Computed values

monoclinic sodium sulfide (Na2S2) (P2_1/c) by r²SCAN → atomic volume 24 A^3/atom [measured: Na2S2 (R-3m): volume = 26.23 Å³/atom (diffraction)]
PbTa2Se4 (R3m) by r²SCAN (remark: the magnetic order is undecided) → net magnetic moment μ 0.1 μB/atom